DFT results

compound & space group & case & observed & theory & remark & result \\
\hline
RuCo$_5$ & Amm2, orthorhombic & (100) plane strained biaxially by -1.5% & - & PBEsol & - & lattice constant a 4.028 Å; lattice constant b 2.471 Å; lattice constant c 12.77 Å; density 10.34 g/cm³; mean distance to the nearest neighbour 2.419 Å; shortest distance from Co to its first shell of neighbours 2.379 Å \\
FeB-type YPt & - & -1.2% [001] uniaxial strain & - & r²SCAN & - & longest distance from Pt to its first shell of neighbours 3.021 Å; mean transverse strain 0.459 % \\
hcp titanium & - & - & band gap 0 eV (a metal, no gap) & TPSS & - & calculated band gap 0.00 eV \\
Hf$_4$Mn$_4$P$_7$ & I4/mmm, tetragonal & - & - & PBE & - & formation energy -0.83 eV/atom \\
Zr2Nb4C3N3 & P3m1 & - & - & vdW-DF & - & volume 11.9 Å³/atom \\
Y$_2$HfTiO$_7$ & Cm, monoclinic & - & - & LAK & doubtful & mean electron effective mass 4.05 m_e \\
Ti3PtSi4 & Pm & - & - & PBE & - & density of states within about 0.2 eV of the Fermi level 0.631 states/eV per atom \\
indium monosulfide (InS) & - & 2D sheet, uniaxial strain of +3.2% in the sheet plane, transverse to the shortest primitive vector, no Poisson relaxation & - & PBEsol & - & electron affinity 4.67 eV \\
Cu2CoSnS4 & Fmm2 & - & - & SCAN & - & largest spin moment on one atom 2.205 μB \\
NiAs-type SnCu & P6$_3$/mmc, hexagonal & - & volume 19.33 Å³/atom (diffraction) & LDA & - & volume 17.9 Å³/atom \\
Hf$_2$CN & P4/mmm, tetragonal & (001) biaxial strain, ε$_∥$ = -2.4%, ε$_⊥$ = 0 & - & PBE & - & density of states within about 0.2 eV of the Fermi level 0.216 states/eV per atom; mean Fermi velocity 9.092 10⁵ m/s; energy relative to the unstrained cell 31.95 meV/atom; mean in-plane stress, positive in tension -18.50 GPa \\
Mo2CuNiAl8 & P4/mmm & -3.6% biaxial strain in the (100) plane, other dimensions held & - & PBEsol & - & density of states within about 0.4 eV of the Fermi level 0.199 states/eV per atom; energy relative to the unstrained cell 43.36 meV/atom; mean in-plane stress, positive in tension -12.19 GPa \\
ordered W$_{0.5}$Mo$_{0.5}$Sb & P$\bar{6}$m2, hexagonal & - & - & PBE & - & density of states within about 0.2 eV of the Fermi level 0.515 states/eV per atom; mean Fermi velocity 4.985 10⁵ m/s \\
MnMoB2 & No. 119 & on the lattice of WMoB2 & - & PBE & - & density of states within about 0.2 eV of the Fermi level 0.453 states/eV per atom; spin polarisation near the Fermi level -9.63 %; largest spin moment on one atom 2.264 μB \\
barium selenate (BaSeO$_4$) & F$\bar{4}$3m, cubic & 10 GPa & BaSeO4 (Pnma) at ambient pressure: volume 15.63 Å³/atom (293 K, diffraction) & PET-OMat-S (machine-learned potential) & - & volume 16.3 Å³/atom \\
CdGeO3 & R-3c & -1% biaxial strain in the (0001) plane & - & HSE06@PBE & - & calculated band gap 2.85 eV \\